When N substituting for C (5-fold site) in InAl3C3 in P-6m2 (16.7% N) is calculated with r2SCAN, the density of states within about 0.4 eV of the Fermi level is 0.193 states/eV per atom.
When the (010) surface of ordered PtGe$_{0.5}$Si$_{0.5}$ in Pmc2$_1$, orthorhombic (18.1 Å thick film) is calculated with PBEsol, the mean distance to the nearest neighbour is 2.415 Å, the distance between the film's outermost nuclei is 16.57 Å and the shortest distance between two atoms is 2.331 Å.
We ran PBE+U on CaPbTi$_2$O$_5$S in Amm2, orthorhombic and found that its volume is 15.3 Å³/atom.
When V$_\text{Ir}^{×}$ in IrPdGe in P4/nmm, tetragonal (24-atom supercell) is calculated with r2SCAN (remark: doubtful: the cell's symmetry or starting geometry may have kept it from a lower structure), the mean outward shift of the defect site's first shell of neighbours is -0.064 Å and the largest shift of a host atom is 0.248 Å.
We ran PBE on Bi$_\text{Si}$ (next to 2 C) in Si$_4$CGe$_3$ in Amm2, orthorhombic (substituted fraction x = 1/16) and found that its lattice constant a is 3.841 Å, its lattice constant b is 7.518 Å, its lattice constant c is 10.71 Å, its mean distance from the doped site to its 2 nearest neighbours is 2.722 Å and its change in volume per atom is 2.673 %.
We ran PBE+D3(BJ) on InGaSSe in R3m, rhombohedral and found that its formation energy is -0.58 eV/atom.
When the (100) surface of Y$_2$BiO$_2$ in I4/mmm, tetragonal (7.8 Å thick film) is calculated with PBE, the work function is 3.28 eV.
In the lab, bulk CdS (P63mc) shows a band gap of 2.42 eV (bulk). When the (11$\bar{2}$0) surface of greenockite (CdS) (8.3 Å thick film) is calculated with LAK, the computed smallest direct gap is 2.490 eV.
We ran GFN1-xTB (tight binding) on a 2D form of NbSe$_2$ and found that its density of states within about 0.4 eV of the Fermi level is 1.102 states/eV per atom.
We ran r2SCAN on In$_2$Ga$_2$As$_3$Sb in Amm2, orthorhombic and found that its computed band gap is 0.00 eV.
We ran PBEsol on V$_\text{Ge}^{×}$ in a sheet of GeBi$_2$Te$_4$ (supercell of 28 atoms at an in-plane biaxial strain of +1%) and found that its work function is 5.27 eV.
We ran PBEsol on a film, in (001) orientation, of Fe$_2$Ni$_3$ (~13 Å thick ({110} of the parent cubic lattice), outermost Ni replaced by Pt) and found that its density of states within about 0.2 eV of the Fermi level is 0.951 states/eV per atom, its spin polarisation near the Fermi level is -61.94 % and its largest spin moment on one atom is 2.845 μB.
When As$_\text{Sn}$ (next to 4 Sn) in Sn$_2$Si in Imma, orthorhombic (substituted fraction x = 1/20) is calculated with PET-MAD-S 1.6 (machine-learned potential), the substitution energy is -0.08 eV.
When Y$_3$In$_2$N$_5$ in Immm, orthorhombic is calculated with MACE-MPA-0 (machine-learned potential), the bulk modulus is 153 GPa.
We ran PBE on Pt substituting for Ru in LaRu2Si2 in I4/mmm (1 in 10) and found that its lattice constant a is 4.223 Å, its lattice constant c is 10.06 Å, its mean distance from the doped site to its 4 nearest neighbours is 2.462 Å and its change in volume per atom is -0.017 %.
As measured, Sn (Fd-3m) has a volume of 34.19 Å³/atom (diffraction). We ran PBEsol on gray tin (Sn) and found that its volume is 35.0 Å³/atom.